First-principles data

Q: What does DFT (PBE) give for Ba2CrMoF6 (I4/mmm)?
A: The computed band gap is 0.0 eV.

Q: What does hybrid DFT (HSE06) give for MgBe2Se3 (Cmc21)?
A: The computed band gap is 4.4 eV.

Task: estimate the hybrid DFT (HSE06) result for AlBaIO$_{2}$ (C222$_{1}$).
Answer: computed band gap 4.6 eV

Task: estimate the DFT (r2SCAN) result for C$_{2}$Ca-II.
Answer: computed band gap 2.3 eV

Q: What does r2SCAN+rVV10 give for α-BrHfN?
A: The computed band gap is 2.5 eV.

Q: What does hybrid DFT (HSE06) give for As$_{2}$O$_{3}$ (Fdd2)?
A: The computed band gap is 5.1 eV.
Experimentally, As2O3 (phase not stated) has a band gap of 4.0 eV (approximate value).

Task: estimate the DFT (r2SCAN) result for GdNiIr4 (P-6m2).
Answer: computed band gap 0.0 eV

Q: What does r2SCAN+rVV10 give for Mn3TiO6 (R3)?
A: The computed band gap is 1.1 eV.

Q: What does DFT (r2SCAN) give for B$_{2}$C$_{6}$Ca (Amm2)?
A: The computed band gap is 0.7 eV.

Task: estimate the GW (G₀W₀@r2SCAN) result for As$_{2}$S$_{3}$ (R3c) (start: r²SCAN).
Answer: computed band gap 2.6 eV
Experimentally, As2S3 (phase not stated) has a band gap of 2.44 eV.

Task: estimate the hybrid DFT (HSE06) result for O$_{4}$PtV (I4$_{1}$md).
Answer: computed band gap 2.2 eV

Task: estimate the hybrid DFT (HSE06) result for BLiO$_{2}$ (R$\bar{3}$m).
Answer: computed band gap 6.1 eV
In the lab, BLiO2 (P21/c) shows an optical gap of 7.56 eV (vacuum-UV transmission cutoff).